NiCuAl2 in P4/mmm
functional: r²SCAN
E_form: -0.47 eV/atom

sphalerite-type cadmium telluride, -0.5% (001) biaxial strain
functional: PBEsol
polycrystalline Poisson's ratio ν (Hill average): 0.351
longitudinal acoustic velocity (polycrystalline average): 3.242 km/s
transverse acoustic velocity v_T in polycrystalline form: 1.552 km/s
Debye temperature Θ_D from the average sound velocity: 160.1 K
measured: unstrained CdTe (F-43m): longitudinal speed of sound 3.08 km/s, Debye temperature 164 K (from elastic constants); unstrained CdTe (zincblende, F-43m): Poisson's ratio 0.41, transverse speed of sound 1.7 km/s (300 K)

Hf2CSn in P63/mmc, keeping the Nb2CSn lattice
functional: PBEsol
mean NN distance: 2.393 Å
mean distance d_avg of the 3 nearest atoms from the Hf site: 2.219 Å

fluorite-type purple gold, -0.8% (110) biaxial strain
functional: PBEsol
mass density: 7.762 g/cm³
mean NN distance: 2.589 Å
shortest center-to-vertex distance in the Au coordination polyhedron: 2.589 Å
longest Au bond length in the first coordination shell: 2.598 Å
lattice strain perpendicular to the (110) planes: 0.871 %
measured: unstrained AuAl2 (fcc, Fm-3m): density 7.71 g/cm³ (X-ray density from lattice constant)

NiMo in Pm-3m, on the lattice of WMo
functional: PBEsol
mean NN distance: 2.721 Å
mean distance d_avg of the 8 nearest atoms from the Ni site: 2.721 Å

beta1-trinickel silicide
functional: PBEsol
remark: doubtful
ρ(300 K): 36.2 μΩ·cm
measured: resistivity 90 μΩ cm (295 K, upper end of the range 80–90 quoted in a review's table)

AlB2-type scandium diboride, pressure: 20 GPa
functional: PET-OMAD-S (machine-learned potential)
Hill-averaged shear modulus G_H: 230.5 GPa
Young's modulus E in the Hill approximation: 532.6 GPa
elastic stiffness coefficient c11: 604.2 GPa
elastic stiffness coefficient c12: 95.78 GPa
elastic stiffness coefficient c13: 120.4 GPa
elastic stiffness coefficient c33: 451.2 GPa
measured: ScB2 (P6/mmm) at ambient pressure: Young's modulus 480 GPa (experiment quoted from Levchenko et al.)

beta1-Cu3Al
functional: r²SCAN
near-Fermi-level density of states (DOS, window half-width ≈ 0.2 eV): 0.258 states/eV per atom
average Fermi velocity: 12.13 10⁵ m/s

Ta3Au in Fm-3m
functional: PW91
near-Fermi-level density of states (DOS, window half-width ≈ 0.4 eV): 0.883 states/eV per atom
ΔE_mix vs. Im-3m Ta and Im-3m Au: 102.2 meV/atom

rock-salt BaTe in Fm-3m
functional: rev-vdW-DF2
volume per atom: 43.6 Å^3/atom
measured: volume 42.62 Å³/atom (diffraction)

wurtzite silicon carbide, -2.4% [0001] uniaxial strain
functional: GFN1-xTB (tight binding)
volume per atom: 11.1 Å^3/atom
measured: unstrained SiC (P63mc): volume 10.34 Å³/atom (diffraction)

ordered Mg0.5Hg0.5S in P-4m2
functional: PBEsol
remark: doubtful
one-third of the trace of the high-frequency dielectric tensor: 6.539
static refractive index n(0) averaged over directions: 2.557

In2ScN3 in P-3m1
functional: r²SCAN
calculated smallest direct gap: 1.620 eV

cubic Laves phase YNi2
functional: PBE
volume per atom: 15.5 Å^3/atom
measured: volume 15.26 Å³/atom (diffraction)

spinel cadmium indium sulfide
functional: PBEsol
a: 10.86 Å
mass density: 4.883 g/cm³
mean NN distance: 2.552 Å
measured: a = 10.797 Å, density 5 g/cm³

ordered ZnTe0.75Se0.25 in P-43m
functional: vdW-DF-cx
electron band mass: 0.08 m_0